{"compound": "cubic lead ferrotantalate (Pb2FeTaO6)", "space_group": "#225", "method": "DFT (r2SCAN)", "lattice parameter a [angstrom]": 8.001, "calculated density [g/cm3]": 9.691, "avg. NN distance rNN [angstrom]": 2.156, "minimum first-shell coordination distance d_min of Ta [angstrom]": 1.984, "maximum first-shell bond length around tantalum [angstrom]": 1.984}
{"compound": "half-Heusler InLiSn", "method": "DFT (PBEsol)", "remark": "without LO-TO splitting", "top zone-centre optical mode [1/cm]": 224}
{"compound": "tetragonal BiCa2NbO6", "space_group": "#123", "method": "DFT (PBE)", "calculated density [g/cm3]": 5.232, "avg. NN distance rNN [angstrom]": 2.229, "lattice parameter a [angstrom]": 4.244, "c [angstrom]": 8.424, "average nearest-neighbor distance at the 12-coordinate Ca site [angstrom]": 2.995}
{"compound": "rhombohedral elemental bismuth", "method": "DFT (PBE)", "remark": "doubtful", "DOS near EF (about ±0.4 eV) [states/eV per atom]": 0.191}
{"compound": "TaNb4P5", "space_group": "P-6m2", "method": "DFT (r2SCAN)", "calculated density [g/cm3]": 7.365, "avg. NN distance rNN [angstrom]": 2.540, "lattice parameter a [angstrom]": 3.330, "c [angstrom]": 16.60, "average nearest-neighbor distance at the 6-coordinate P site [angstrom]": 2.541}
{"compound": "tetragonal FeMnPt6", "space_group": "#123", "method": "PET-OMat-S (machine-learned potential)", "Hill-averaged shear modulus GH [GPa]": 77.53, "VRH-averaged elastic modulus E [GPa]": 205.3, "elastic stiffness c11 [GPa]": 263.1, "elastic stiffness c12 [GPa]": 161.0, "elastic stiffness c13 [GPa]": 159.2, "elastic stiffness c33 [GPa]": 262.2}
{"compound": "hexagonal GeSeSnTe", "space_group": "#187", "method": "rev-vdW-DF2", "average volume per atom [Å³ per atom]": 33.9}
{"compound": "hexagonal AgO2Y", "space_group": "#187", "system": "started as P3m1", "method": "LAK", "remark": "doubtful: it includes the strain energy of another functional's geometry", "total energy with respect to the P-6m2 structure [meV atom⁻¹]": 0.03}
{"compound": "tetragonal GdNaO2", "space_group": "#141", "method": "DFT (r2SCAN)", "total magnetic moment per atom [μB per atom]": 1.75}
{"compound": "Al6PAs5", "space_group": "P3m1", "system": "on the lattice of Ga6PAs5", "method": "PW91", "computed direct band gap [eV]": 1.652}
{"compound": "tetragonal NiW", "space_group": "#123", "method": "PET-OMat-S (machine-learned potential)", "Hill-averaged shear modulus GH [GPa]": 89.34, "VRH-averaged elastic modulus E [GPa]": 238.6, "Hill-averaged Poisson ratio": 0.336, "polycrystalline longitudinal sound velocity [km s⁻¹]": 4.894, "shear sound speed (polycrystalline) [km s⁻¹]": 2.435, "Debye temperature ΘD from the average sound velocity [K]": 342.8}
{"compound": "rhombohedral C2N3Nb3Zr2", "space_group": "#160", "system": "+1% biaxial strain in the (11-20) plane", "method": "PET-OMat-S (machine-learned potential)", "E_strain [meV atom⁻¹]": 3.329, "mean biaxial stress (tension positive) [GPa]": 4.521}
{"compound": "SiS2", "space_group": "P63/mmc", "method": "PBE+D3", "remark": "doubtful: it includes the strain energy of another functional's geometry", "total energy with respect to the Ibam structure [meV atom⁻¹]": 542.0}
{"compound": "Ta2PbSiGe4", "space_group": "P-42m", "system": "+1% biaxial strain in the (001) plane", "method": "DFT (PBE)", "average volume per atom [Å³ per atom]": 26.9}
{"compound": "GeS", "space_group": "R3m", "method": "DFT (PBEsol)", "average volume per atom [Å³ per atom]": 19.2, "experiment": "GeS (Pnma): volume = 20.48 Å³/atom (diffraction)"}
{"compound": "cubic AgCd2Zn", "space_group": "#225", "method": "DFT (r2SCAN)", "DOS near EF (about ±0.2 eV) [states/eV per atom]": 0.186, "⟨vF⟩ [10⁵ m/s]": 16.05, "elastic stiffness c11 [GPa]": 74.56, "elastic stiffness c12 [GPa]": 79.46, "elastic stiffness c44 [GPa]": 37.85}